According to PBEsol, rhombohedral Ge2Si3C3Sn2 (No. 160) has a unit-cell parameter a of 3.588 Å and a c of 44.81 Å.

According to r²SCAN+rVV10, a neutral C interstitial in Hf2Ti2C3N (R-3m) (32-atom cell) has an electronic density of states near the Fermi level (within about 0.4 eV) of 0.202 states/eV per atom.

According to PBEsol, a neutral Cu antisite on the Ru site in rhombohedral RuCuAl4 (No. 166) (24-atom supercell) has an electronic density of states near the Fermi level (within about 0.4 eV) of 0.383 states/eV per atom.

At the r2SCAN level, a Ba atom occupying an Y lattice site in tetragonal YBiO4 (No. 141) (1 in every 4 substituted) shows a substitution energy of 5.64 eV.

According to PBE, a (010) thin film of ordered Hf0.5Zr0.5Si (thickness ≈ 11 Å, indices referred to the ordered cell, Ta substituted for the outermost Zr) has an electronic density of states near the Fermi level (within about 0.2 eV) of 0.659 states/eV per atom.

At the PBEsol level, the (11-20) surface of MgCd3SSe3 (R3m) (6.4 Å film) shows an ionization potential of 5.79 eV.

According to PBEsol, an As atom occupying a Te lattice site in cubic Li3SbTe4 (No. 215) (1 in every 16 substituted) has a total spin magnetic moment of the cell of 1 Bohr magnetons and a highest spin magnetic moment among all atomic sites of 0.240 Bohr magnetons.

According to PBE, cubic CdO (cadmium oxide) (No. 225) has a mean atomic volume of 13.6 A^3/atom. Experiment gives it a volume of 12.94 Å³/atom (diffraction).

According to HSE06, 1T-platinum diselenide has a calculated band gap of 0.00 eV. Measurements on PtSe2 (1T, P-3m1) find a band gap of 0.62 eV (film, bilayer, scanning tunneling spectroscopy).

According to PBEsol, a (11-20) thin film of AuAg (~9 Å thick ({110} of the parent cubic lattice), outermost Ag replaced by Li) has an electronic density of states near the Fermi level (within about 0.2 eV) of 0.327 states/eV per atom.

According to HSE06, YSc2Al3N6 (P2/m) has a calculated band gap of 1.86 eV.

At the PBEsol level, the neutral C vacancy (site 2 of 4) in monoclinic TaNb2C3 (No. 10) (24-atom host supercell, chemical potentials taken from the elemental phases) shows an E_f of 0.26 eV.